Simulation summary

Compound	Space group	System	Theory	Remark	Highest phonon wavenumber at q = 0 (without LO–TO splitting) [cm^-1]	measured
HgGa4Sb4Te	R3m	-	PET-OMat-S (machine-learned potential)	without LO-TO splitting	209	-
ordered Mg0.2Zn0.8S0.2Se0.8	I-4m2	+2% [001] uniaxial strain	HSE06	without LO-TO splitting	346	-
AuNiSb2	P-3m1	-	PBEsol	without LO-TO splitting	202	-
ordered Cs0.5K0.5BeBr3	Cm	+1.5% (100) biaxial strain, out-of-plane dimension fixed	PBEsol	without LO-TO splitting	539	-
ordered ZnSn0.5Si0.5As1.5P0.5	P1	-	SevenNet-l3i5 (machine-learned potential)	without LO-TO splitting	410	-
Ba2In2O5	P4/mmm	-	SevenNet-l3i5 (machine-learned potential)	without LO-TO splitting	651	-
HfIn2Al	I-4m2	-	HSE06	without LO-TO splitting	218	-
HfPdAgSi2	I-4m2	-	PBEsol	without LO-TO splitting	553	-
TaO	R-3m	-	HSE06	without LO-TO splitting	361	-
Zr6AlSn	P4/mmm	-	PBEsol	without LO-TO splitting	257	-
ordered MgSe0.5Te0.5	R3m	-	PBEsol	without LO-TO splitting	296	-
Mo2IrNi	Pmmm	-	MACE-MPA-0 (machine-learned potential)	without LO-TO splitting	185	-
TiZn	P4/nmm	on the lattice of TiAg	r2SCAN	without LO-TO splitting	227	-
Ba3Mn2S6	I4/mmm	-	r2SCAN	without LO-TO splitting	342	-
2H-NbS2	P6_3/mmc	(0001) in-plane biaxial strain of +1.2%	r2SCAN+D3(BJ)	without LO-TO splitting	396	unstrained NbS2 (3-layer polytype, R3m): highest zone-centre phonon 450 cm⁻¹ (Raman spectroscopy)
ordered Cd0.25Zn0.75S	P-4m2	using the CdZn3Se4 cell parameters	r2SCAN	without LO-TO splitting	277	-
NiAl	P6_3/mmc	-	PET-OMat-S (machine-learned potential)	without LO-TO splitting	303	-
L12 Pt3Sn	-	-	HSE06	without LO-TO splitting	175	-
NaRuF6	R-3	(0001) in-plane biaxial strain of -1%	r2SCAN	without LO-TO splitting	659	-
Y3Fe2Zn	P4/mmm	-	PET-OMat-S (machine-learned potential)	without LO-TO splitting	176	-
V2Ni2PtPd	Pmm2	-0.5% biaxial strain in the (100) plane	r2SCAN	without LO-TO splitting	277	-
LaZn2Al2	P4/mmm	using the SrZn2Al2 cell parameters	optPBE-vdW	without LO-TO splitting	263	-
TiCo2Ga	Fm-3m	(001) in-plane biaxial strain of +4.5%	r2SCAN	without LO-TO splitting	293	-
LaCoIn5	P4/mmm	-	LDA	without LO-TO splitting	197	-